DFT results

TaVO5 in #85 / DFT-HSE06 / calculated least direct gap: 3.44 eV / calculated band gap with spin-orbit coupling: 3.32 eV
Sc10In3Te3 in P-62m / r2SCAN+rVV10 / shear modulus: 49 GPa / Young's modulus: 120 GPa
Ca3MgO4 in #65 / DD-r2SCANH / excess of the least direct gap over the band gap by DD-r2SCANH: 0.07 eV
Re2N in #194 / DFT-r2SCAN / net moment: 0.00 μB per atom
ZrAsSe in Immm, (011) surface / r2SCAN+rVV10 / surface energy: 0.71 J/m²
Sr3Ag4Al4 in Immm, neutral Sr vacancy / DFT-r2SCAN / change of the net moment by a vacancy: 0.00 μB
SrFeTeO6 in #5 / r2SCAN+U / density: 4.93 g/cm³ / energy above competing phases: 17 meV/atom
MnFeCo2 in P4/mmm / DFT-r2SCAN / surface energy of the lowest termination of the easiest face: 2.43 J/m² / work function of the lowest termination of the easiest face: 4.83 eV
Sr2MgBi2 in #36 / r2SCAN+rVV10 / net moment: 0.00 μB per atom
Ga2GeTe in I-42d / HSE06+D3 / calculated band gap: 1.27 eV
HfZr3BN3 in #221 / r2SCAN+rVV10 / energy of formation: -1.71 eV per atom
Ag6HgIn(100) surface in #38 / RPA, on RPBE's structures (remark: relaxed again into space group P-6m2, with a volume 8% larger than its try's) / adsorption energy of OH in the RPA: 0.33 eV
WGe2 (tungsten digermanide) in #62, (102) slab / DFT-r2SCAN / surface energy: 1.73 J/m²
HfRhGe(210) surface in #62 / DFT-r2SCAN / surface energy: 1.79 J/m²
HgZn4Se4S in #44 / DD-RSH-CAM with spin-orbit coupling / calculated excess of the least direct gap over the band gap by DD-RSH-CAM: 0.00 eV
Nb3B2 in P4/mbm / DFT-PBEsol / net moment: 0.00 μB per atom
Y2Cu7 in R-3m, (0001) surface / DFT-r2SCAN / adsorption energy of H2O by r2SCAN: -0.98 eV / adsorption energy of NH3 by r2SCAN: -1.04 eV / adsorption energy of H2O less that of NH3 by r2SCAN: 0.061 eV
Nb2O2F3 in C2/c, (100) surface / BEEF-vdW, on RPBE's structures / adsorption energy of H by BEEF-vdW: 0.46 eV
LaAg(CO3)2 in #26 / an estimate of Ce³⁺'s light (PBEsol ΔSCF and a learned potential's force constants, scaled to measurement) (remark: in a strongly distorted host) / estimated energy of Ce³⁺'s 5d-4f emission: 3.35 eV
AgAlSiSe4 in I-4 / r2SCAN+rVV10 / shear modulus: 17 GPa / Young's modulus: 44 GPa
NaCl-type barium monosulfide / DFT-r2SCAN / volume: 33.2 Å³ per atom [measured: volume 32.58 Å³/atom (diffraction)]
YCuPb in #186 / DFT-r2SCAN / bulk modulus: 77 GPa
CaAg2Te2 in #164 / DFT-HSE06 / net moment: 0.00 μB per atom
CaTlBi2 in #123 / DFT-r2SCAN / shear modulus: 14 GPa / Young's modulus: 39 GPa